Simulation summary

* Zn2AuAlTe4 [I-42m], temperature: 300: DFT-r2SCAN lattice thermal conductivity in its best direction at 300 K by the Boltzmann equation in r2SCAN 1.52 W/(m K), mean lattice thermal conductivity with one isotope of each element at 300 K by the Boltzmann equation in r2SCAN 1.41 W/(m K), share of the heat-carrying phonons' scattering that is by four-phonon collisions at 300 K by the Boltzmann equation in r2SCAN 28.4 %, free path beyond which half of the heat is carried at 300 K by the Boltzmann equation in r2SCAN 21.4 nm, lattice thermal conductivity along a at 300 K by the Boltzmann equation in r2SCAN 1.52 W/(m K), lattice thermal conductivity along b at 300 K by the Boltzmann equation in r2SCAN 1.52 W/(m K)
* K1 S1 Se1 Te2 Tl3 [P2_1], temperature: 300: r2SCAN+rVV10 lattice thermal conductivity in its best direction at 300 K by the Boltzmann equation in r2SCAN 0.56 W/(m K), mean lattice thermal conductivity with one isotope of each element at 300 K by the Boltzmann equation in r2SCAN 0.35 W/(m K), share of the heat-carrying phonons' scattering that is by four-phonon collisions at 300 K by the Boltzmann equation in r2SCAN 28.1 %, free path beyond which half of the heat is carried at 300 K by the Boltzmann equation in r2SCAN 5.1 nm, lattice thermal conductivity along a at 300 K by the Boltzmann equation in r2SCAN 0.56 W/(m K), lattice thermal conductivity along b at 300 K by the Boltzmann equation in r2SCAN 0.25 W/(m K)
* Se1 Si2 Te5 Tl4 [P2_1], temperature: 300: r2SCAN+rVV10 lattice thermal conductivity in its best direction at 300 K by the Boltzmann equation in r2SCAN 0.27 W/(m K), mean lattice thermal conductivity with one isotope of each element at 300 K by the Boltzmann equation in r2SCAN 0.23 W/(m K), share of the heat-carrying phonons' scattering that is by four-phonon collisions at 300 K by the Boltzmann equation in r2SCAN 22.5 %, free path beyond which half of the heat is carried at 300 K by the Boltzmann equation in r2SCAN 10.0 nm, lattice thermal conductivity along a at 300 K by the Boltzmann equation in r2SCAN 0.26 W/(m K), lattice thermal conductivity along b at 300 K by the Boltzmann equation in r2SCAN 0.19 W/(m K)
* InGa3N4 [I-42m], temperature: 300: DFT-r2SCAN lattice thermal conductivity in its best direction at 300 K by the Boltzmann equation in r2SCAN 85.30 W/(m K), mean lattice thermal conductivity with one isotope of each element at 300 K by the Boltzmann equation in r2SCAN 94.18 W/(m K), share of the heat-carrying phonons' scattering that is by four-phonon collisions at 300 K by the Boltzmann equation in r2SCAN 4.5 %, free path beyond which half of the heat is carried at 300 K by the Boltzmann equation in r2SCAN 250.0 nm, lattice thermal conductivity along a at 300 K by the Boltzmann equation in r2SCAN 85.30 W/(m K), lattice thermal conductivity along b at 300 K by the Boltzmann equation in r2SCAN 85.30 W/(m K); vs experiment: In0.25Ga0.75N (alloy, P63mc): thermal conductivity 2.8 W/(m K) (film, 608 nm, 295 K, time-domain thermoreflectance)
* 2H-molybdenum diselenide [P6_3/mmc]: r2SCAN+rVV10 lattice thermal conductivity in its best direction at 300 K by the Boltzmann equation in r2SCAN 49.07 W/(m K), rise in the lattice thermal conductivity in r2SCAN with dispersion forces at 300 K with one isotope of each element 8.4 %
* Be1 Cs4 Sn2 Te8 Zn1 [Cc], temperature: 300: DFT-r2SCAN lattice thermal conductivity in its best direction at 300 K by the Boltzmann equation in r2SCAN 0.30 W/(m K), mean lattice thermal conductivity with one isotope of each element at 300 K by the Boltzmann equation in r2SCAN 0.25 W/(m K), share of the heat-carrying phonons' scattering that is by four-phonon collisions at 300 K by the Boltzmann equation in r2SCAN 21.9 %, free path beyond which half of the heat is carried at 300 K by the Boltzmann equation in r2SCAN 14.8 nm, lattice thermal conductivity along a at 300 K by the Boltzmann equation in r2SCAN 0.29 W/(m K), lattice thermal conductivity along b at 300 K by the Boltzmann equation in r2SCAN 0.29 W/(m K)
* Ge1 Mn1 O4 [Cmmm], temperature: 300: DFT-r2SCAN (remark: without scattering by spins) lattice thermal conductivity in its best direction at 300 K by the Boltzmann equation in r2SCAN 65.57 W/(m K), mean lattice thermal conductivity with one isotope of each element at 300 K by the Boltzmann equation in r2SCAN 46.90 W/(m K), lattice thermal conductivity along a at 300 K by the Boltzmann equation in r2SCAN 39.41 W/(m K), lattice thermal conductivity along b at 300 K by the Boltzmann equation in r2SCAN 31.07 W/(m K), lattice thermal conductivity along c at 300 K by the Boltzmann equation in r2SCAN 65.57 W/(m K)
* Al2 Mg1 P4 Si1 [Pmc2_1]: r2SCAN+rVV10 lattice thermal conductivity in its best direction at 300 K by the Boltzmann equation in r2SCAN 30.03 W/(m K)
* Ge1 Pt1 S1 [Pca2_1], temperature: 300: DFT-r2SCAN lattice thermal conductivity in its best direction at 300 K by the Boltzmann equation in r2SCAN 25.94 W/(m K), mean lattice thermal conductivity with one isotope of each element at 300 K by the Boltzmann equation in r2SCAN 23.63 W/(m K), share of the heat-carrying phonons' scattering that is by four-phonon collisions at 300 K by the Boltzmann equation in r2SCAN 3.2 %, free path beyond which half of the heat is carried at 300 K by the Boltzmann equation in r2SCAN 142.6 nm, lattice thermal conductivity along a at 300 K by the Boltzmann equation in r2SCAN 23.22 W/(m K), lattice thermal conductivity along b at 300 K by the Boltzmann equation in r2SCAN 19.04 W/(m K)
* GeSiO4 [Cmmm], temperature: 300: DFT-r2SCAN lattice thermal conductivity in its best direction at 300 K by the Boltzmann equation in r2SCAN 69.05 W/(m K), mean lattice thermal conductivity with one isotope of each element at 300 K by the Boltzmann equation in r2SCAN 56.12 W/(m K), share of the heat-carrying phonons' scattering that is by four-phonon collisions at 300 K by the Boltzmann equation in r2SCAN 2.3 %, free path beyond which half of the heat is carried at 300 K by the Boltzmann equation in r2SCAN 66.0 nm, lattice thermal conductivity along a at 300 K by the Boltzmann equation in r2SCAN 42.13 W/(m K), lattice thermal conductivity along b at 300 K by the Boltzmann equation in r2SCAN 49.68 W/(m K)
* MgZr(BO3)2 [R-3], temperature: 300: DFT-r2SCAN lattice thermal conductivity in its best direction at 300 K by the Boltzmann equation in r2SCAN 9.72 W/(m K), mean lattice thermal conductivity with one isotope of each element at 300 K by the Boltzmann equation in r2SCAN 9.32 W/(m K), share of the heat-carrying phonons' scattering that is by four-phonon collisions at 300 K by the Boltzmann equation in r2SCAN 4.0 %, free path beyond which half of the heat is carried at 300 K by the Boltzmann equation in r2SCAN 30.1 nm, lattice thermal conductivity along a at 300 K by the Boltzmann equation in r2SCAN 9.72 W/(m K), lattice thermal conductivity along b at 300 K by the Boltzmann equation in r2SCAN 9.72 W/(m K)
* Al1 N4 Ta1 Zn2 [I-4], temperature: 300: DFT-r2SCAN lattice thermal conductivity in its best direction at 300 K by the Boltzmann equation in r2SCAN 47.80 W/(m K), mean lattice thermal conductivity with one isotope of each element at 300 K by the Boltzmann equation in r2SCAN 48.39 W/(m K), share of the heat-carrying phonons' scattering that is by four-phonon collisions at 300 K by the Boltzmann equation in r2SCAN 5.3 %, free path beyond which half of the heat is carried at 300 K by the Boltzmann equation in r2SCAN 246.8 nm, lattice thermal conductivity along a at 300 K by the Boltzmann equation in r2SCAN 46.18 W/(m K), lattice thermal conductivity along b at 300 K by the Boltzmann equation in r2SCAN 46.18 W/(m K)
* Mg1 N6 Zr4 [C2/m], temperature: 300: DFT-r2SCAN lattice thermal conductivity in its best direction at 300 K by the Boltzmann equation in r2SCAN 13.83 W/(m K), mean lattice thermal conductivity with one isotope of each element at 300 K by the Boltzmann equation in r2SCAN 9.68 W/(m K), share of the heat-carrying phonons' scattering that is by four-phonon collisions at 300 K by the Boltzmann equation in r2SCAN 7.2 %, free path beyond which half of the heat is carried at 300 K by the Boltzmann equation in r2SCAN 52.8 nm, lattice thermal conductivity along a at 300 K by the Boltzmann equation in r2SCAN 7.42 W/(m K), lattice thermal conductivity along b at 300 K by the Boltzmann equation in r2SCAN 13.83 W/(m K)
* Be1 Ga2 O4 [I-42d], temperature: 300: DFT-r2SCAN lattice thermal conductivity in its best direction at 300 K by the Boltzmann equation in r2SCAN 25.58 W/(m K), mean lattice thermal conductivity with one isotope of each element at 300 K by the Boltzmann equation in r2SCAN 24.94 W/(m K), share of the heat-carrying phonons' scattering that is by four-phonon collisions at 300 K by the Boltzmann equation in r2SCAN 3.3 %, free path beyond which half of the heat is carried at 300 K by the Boltzmann equation in r2SCAN 92.3 nm, lattice thermal conductivity along a at 300 K by the Boltzmann equation in r2SCAN 23.95 W/(m K), lattice thermal conductivity along b at 300 K by the Boltzmann equation in r2SCAN 23.95 W/(m K)
* Cd2 Ga1 Ge2 In3 N8 [P1], temperature: 300: DFT-r2SCAN lattice thermal conductivity in its best direction at 300 K by the Boltzmann equation in r2SCAN 29.33 W/(m K), mean lattice thermal conductivity with one isotope of each element at 300 K by the Boltzmann equation in r2SCAN 29.09 W/(m K), share of the heat-carrying phonons' scattering that is by four-phonon collisions at 300 K by the Boltzmann equation in r2SCAN 4.1 %, free path beyond which half of the heat is carried at 300 K by the Boltzmann equation in r2SCAN 387.5 nm, lattice thermal conductivity along a at 300 K by the Boltzmann equation in r2SCAN 29.26 W/(m K), lattice thermal conductivity along b at 300 K by the Boltzmann equation in r2SCAN 26.43 W/(m K)
* In1 N4 P2 [P-62m], temperature: 300: DFT-r2SCAN lattice thermal conductivity in its best direction at 300 K by the Boltzmann equation in r2SCAN 34.32 W/(m K), mean lattice thermal conductivity with one isotope of each element at 300 K by the Boltzmann equation in r2SCAN 27.65 W/(m K), share of the heat-carrying phonons' scattering that is by four-phonon collisions at 300 K by the Boltzmann equation in r2SCAN 3.5 %, free path beyond which half of the heat is carried at 300 K by the Boltzmann equation in r2SCAN 379.5 nm, lattice thermal conductivity along a at 300 K by the Boltzmann equation in r2SCAN 34.32 W/(m K), lattice thermal conductivity along b at 300 K by the Boltzmann equation in r2SCAN 34.32 W/(m K)
* calcite-type InBO3 [R-3c], temperature: 300: DFT-r2SCAN lattice thermal conductivity in its best direction at 300 K by the Boltzmann equation in r2SCAN 16.69 W/(m K), mean lattice thermal conductivity with one isotope of each element at 300 K by the Boltzmann equation in r2SCAN 16.83 W/(m K), share of the heat-carrying phonons' scattering that is by four-phonon collisions at 300 K by the Boltzmann equation in r2SCAN 4.5 %, free path beyond which half of the heat is carried at 300 K by the Boltzmann equation in r2SCAN 53.5 nm, lattice thermal conductivity along a at 300 K by the Boltzmann equation in r2SCAN 16.69 W/(m K), lattice thermal conductivity along b at 300 K by the Boltzmann equation in r2SCAN 16.69 W/(m K)
* P4 Pd3 S2 [Pbca], temperature: 300: r2SCAN+rVV10 lattice thermal conductivity in its best direction at 300 K by the Boltzmann equation in r2SCAN 30.36 W/(m K), mean lattice thermal conductivity with one isotope of each element at 300 K by the Boltzmann equation in r2SCAN 22.17 W/(m K), share of the heat-carrying phonons' scattering that is by four-phonon collisions at 300 K by the Boltzmann equation in r2SCAN 5.8 %, free path beyond which half of the heat is carried at 300 K by the Boltzmann equation in r2SCAN 130.2 nm, lattice thermal conductivity along a at 300 K by the Boltzmann equation in r2SCAN 3.94 W/(m K), lattice thermal conductivity along b at 300 K by the Boltzmann equation in r2SCAN 28.97 W/(m K)
* Al2 O9 Rh4 [P-3c1], temperature: 300: DFT-r2SCAN lattice thermal conductivity in its best direction at 300 K by the Boltzmann equation in r2SCAN 33.01 W/(m K), mean lattice thermal conductivity with one isotope of each element at 300 K by the Boltzmann equation in r2SCAN 31.63 W/(m K), share of the heat-carrying phonons' scattering that is by four-phonon collisions at 300 K by the Boltzmann equation in r2SCAN 1.4 %, free path beyond which half of the heat is carried at 300 K by the Boltzmann equation in r2SCAN 161.2 nm, lattice thermal conductivity along a at 300 K by the Boltzmann equation in r2SCAN 33.01 W/(m K), lattice thermal conductivity along b at 300 K by the Boltzmann equation in r2SCAN 33.01 W/(m K)
* Ge1 Sn1 Te2 [R3m], temperature: 300: r2SCAN+rVV10 lattice thermal conductivity in its best direction at 300 K by the Boltzmann equation in r2SCAN 1.97 W/(m K), mean lattice thermal conductivity with one isotope of each element at 300 K by the Boltzmann equation in r2SCAN 1.82 W/(m K), share of the heat-carrying phonons' scattering that is by four-phonon collisions at 300 K by the Boltzmann equation in r2SCAN 18.0 %, free path beyond which half of the heat is carried at 300 K by the Boltzmann equation in r2SCAN 7.3 nm, lattice thermal conductivity along a at 300 K by the Boltzmann equation in r2SCAN 1.97 W/(m K), lattice thermal conductivity along b at 300 K by the Boltzmann equation in r2SCAN 1.97 W/(m K)
* Se3 Te1 W2 [P3m1], temperature: 300: r2SCAN+rVV10 lattice thermal conductivity in its best direction at 300 K by the Boltzmann equation in r2SCAN 42.30 W/(m K), mean lattice thermal conductivity with one isotope of each element at 300 K by the Boltzmann equation in r2SCAN 30.47 W/(m K), share of the heat-carrying phonons' scattering that is by four-phonon collisions at 300 K by the Boltzmann equation in r2SCAN 2.3 %, free path beyond which half of the heat is carried at 300 K by the Boltzmann equation in r2SCAN 126.8 nm, lattice thermal conductivity along a at 300 K by the Boltzmann equation in r2SCAN 42.30 W/(m K), lattice thermal conductivity along b at 300 K by the Boltzmann equation in r2SCAN 42.30 W/(m K)
* InS (indium monosulfide) [Pbca], temperature: 300: DFT-r2SCAN lattice thermal conductivity in its best direction at 300 K by the Boltzmann equation in r2SCAN 7.09 W/(m K), mean lattice thermal conductivity with one isotope of each element at 300 K by the Boltzmann equation in r2SCAN 5.55 W/(m K), share of the heat-carrying phonons' scattering that is by four-phonon collisions at 300 K by the Boltzmann equation in r2SCAN 7.0 %, free path beyond which half of the heat is carried at 300 K by the Boltzmann equation in r2SCAN 161.4 nm, lattice thermal conductivity along a at 300 K by the Boltzmann equation in r2SCAN 4.22 W/(m K), lattice thermal conductivity along b at 300 K by the Boltzmann equation in r2SCAN 5.29 W/(m K)
* Ge2 Pb1 Sn1 Te4 [R3m], temperature: 300: r2SCAN+rVV10 lattice thermal conductivity in its best direction at 300 K by the Boltzmann equation in r2SCAN 1.16 W/(m K), mean lattice thermal conductivity with one isotope of each element at 300 K by the Boltzmann equation in r2SCAN 1.04 W/(m K), share of the heat-carrying phonons' scattering that is by four-phonon collisions at 300 K by the Boltzmann equation in r2SCAN 16.1 %, free path beyond which half of the heat is carried at 300 K by the Boltzmann equation in r2SCAN 4.8 nm, lattice thermal conductivity along a at 300 K by the Boltzmann equation in r2SCAN 1.16 W/(m K), lattice thermal conductivity along b at 300 K by the Boltzmann equation in r2SCAN 1.16 W/(m K)
* O8 Sn3 Zr1 [Pmn2_1]: DFT-r2SCAN lattice thermal conductivity in its best direction at 300 K by the Boltzmann equation in r2SCAN 31.80 W/(m K)
* Sn2GeTe3 [P3m1], temperature: 300: DFT-r2SCAN lattice thermal conductivity in its best direction at 300 K by the Boltzmann equation in r2SCAN 1.29 W/(m K), mean lattice thermal conductivity with one isotope of each element at 300 K by the Boltzmann equation in r2SCAN 1.14 W/(m K), share of the heat-carrying phonons' scattering that is by four-phonon collisions at 300 K by the Boltzmann equation in r2SCAN 16.7 %, free path beyond which half of the heat is carried at 300 K by the Boltzmann equation in r2SCAN 5.5 nm, lattice thermal conductivity along a at 300 K by the Boltzmann equation in r2SCAN 1.29 W/(m K), lattice thermal conductivity along b at 300 K by the Boltzmann equation in r2SCAN 1.29 W/(m K)
* Be2GeSiN4 [Pmc21]: DFT-r2SCAN lattice thermal conductivity in its best direction at 300 K by the Boltzmann equation in r2SCAN 149.75 W/(m K)
* Ge4 O11 W1 [P-1], temperature: 300: DFT-r2SCAN lattice thermal conductivity in its best direction at 300 K by the Boltzmann equation in r2SCAN 17.27 W/(m K), mean lattice thermal conductivity with one isotope of each element at 300 K by the Boltzmann equation in r2SCAN 14.12 W/(m K), share of the heat-carrying phonons' scattering that is by four-phonon collisions at 300 K by the Boltzmann equation in r2SCAN 2.1 %, free path beyond which half of the heat is carried at 300 K by the Boltzmann equation in r2SCAN 79.8 nm, lattice thermal conductivity along a at 300 K by the Boltzmann equation in r2SCAN 10.09 W/(m K), lattice thermal conductivity along b at 300 K by the Boltzmann equation in r2SCAN 15.04 W/(m K)
* As3 Be2 P1 Si2 [C2]: DFT-r2SCAN lattice thermal conductivity in its best direction at 300 K by the Boltzmann equation in r2SCAN 93.11 W/(m K)
* CaSe (calcium selenide) [P6_3/mmc], temperature: 300: DFT-r2SCAN lattice thermal conductivity in its best direction at 300 K by the Boltzmann equation in r2SCAN 8.89 W/(m K), mean lattice thermal conductivity with one isotope of each element at 300 K by the Boltzmann equation in r2SCAN 8.48 W/(m K), share of the heat-carrying phonons' scattering that is by four-phonon collisions at 300 K by the Boltzmann equation in r2SCAN 10.8 %, free path beyond which half of the heat is carried at 300 K by the Boltzmann equation in r2SCAN 23.5 nm, lattice thermal conductivity along a at 300 K by the Boltzmann equation in r2SCAN 7.52 W/(m K), lattice thermal conductivity along b at 300 K by the Boltzmann equation in r2SCAN 7.52 W/(m K)
* Al1 C4 N1 Si4 [R3m], temperature: 300, grain: 20: r2SCAN+rVV10 lattice thermal conductivity in its best direction at 300 K by the Boltzmann equation in r2SCAN 289.18 W/(m K), mean lattice thermal conductivity with one isotope of each element at 300 K by the Boltzmann equation in r2SCAN 284.51 W/(m K), share of the heat-carrying phonons' scattering that is by four-phonon collisions at 300 K by the Boltzmann equation in r2SCAN 1.4 %, free path beyond which half of the heat is carried at 300 K by the Boltzmann equation in r2SCAN 253.5 nm, lattice thermal conductivity along a at 300 K by the Boltzmann equation in r2SCAN 289.18 W/(m K), lattice thermal conductivity along b at 300 K by the Boltzmann equation in r2SCAN 289.18 W/(m K)
* Ag2 Ge1 Mg1 Te4 [Pc]: DFT-r2SCAN lattice thermal conductivity in its best direction at 300 K by the Boltzmann equation in r2SCAN 0.83 W/(m K)
* As2 Bi1 Cs5 Si1 [Pnma], temperature: 300: DFT-r2SCAN lattice thermal conductivity in its best direction at 300 K by the Boltzmann equation in r2SCAN 0.30 W/(m K), mean lattice thermal conductivity with one isotope of each element at 300 K by the Boltzmann equation in r2SCAN 0.26 W/(m K), share of the heat-carrying phonons' scattering that is by four-phonon collisions at 300 K by the Boltzmann equation in r2SCAN 13.9 %, free path beyond which half of the heat is carried at 300 K by the Boltzmann equation in r2SCAN 8.1 nm, lattice thermal conductivity along a at 300 K by the Boltzmann equation in r2SCAN 0.25 W/(m K), lattice thermal conductivity along b at 300 K by the Boltzmann equation in r2SCAN 0.30 W/(m K)